First-principles data

With vdW-DF-cx, we obtain for Pd substituting for Ir in La2IrGe3 [Fmmm] (1 in 4) (remark: doubtful: it includes the strain energy of another functional's geometry) a substitution energy of -0.5 eV. Calculations on alpha-SrSiO3 [C2/c] with MS0 (remark: doubtful: it includes the strain energy of another functional's geometry) yield a formation energy of -3.2 eV per atom. Measurements on it find a formation enthalpy of -390.4 kcal/mol (298 K). With r2SCAN, we obtain for a neutral Ge-on-Si antisite (site 1 of 3) in GeSi3C [R-3m] (40-atom cell) a mean outward shift of the defect site's first shell of neighbours of 0.029 Å and a largest shift of a host atom of 0.041 Å. With HSE06, we obtain for pyrite-type zinc dioxide a calculated band gap of 4.5 eV. In experiments on ZnO2 (Pa-3), the band gap is 4.6 eV (nanostructure, optical absorption). With LDA, we obtain for a (001)-oriented triclinic Na1 O4 S1 surface [P-1] (5.8 Å thick film) an electron affinity of 2.8 eV. Calculations on a (100)-oriented tetragonal B2 N1 P1 surface [P-4m2] (7.2 Å thick film) with r2SCAN yield a mean distance to the nearest neighbour of 1.689 Å, a distance between the film's outermost nuclei of 6.487 Å and a shortest distance between two atoms of 1.514 Å. With AM05, we obtain for orthorhombic Hg3 La1 Mg3 Pd6 Sr2 [F222] a density of states within about 0.4 eV of the Fermi level of 0.430 states/eV per atom. With PBEsol, we obtain for a (110)-oriented tetragonal Pt8 Zr1 surface [I4/mmm] (11.9 Å thick film) a work function of 5.5 eV. Calculations on a (010)-oriented monoclinic As2 Cs2 In2 O1 surface [C2/m] (10.8 Å thick film) with HSE06 yield a calculated band gap of 1.5 eV. Calculations on indium replacing gallium (4-fold site) in tetragonal ordered CaIr2Ga1.5Al0.5 [P-4m2] (1 out of 12) with r2SCAN+SOC yield a density of states within about 0.4 eV of the Fermi level of 0.395 states/eV per atom. Calculations on tetragonal Ru3 Si2 Ta1 [P4/mmm] with r2SCAN+SOC yield a density of states within about 0.2 eV of the Fermi level of 0.503 states/eV per atom. With PBEsol+DMFT, we obtain for a (010)-oriented orthorhombic Pd1 V4 surface [Fmmm] (4.2 Å thick film) a largest lasting moment of a d shell in the paramagnet of 0.377 μB, a largest instantaneous moment of a d shell of 2.000 μB and a mass enhancement of the quasiparticles of 1.371.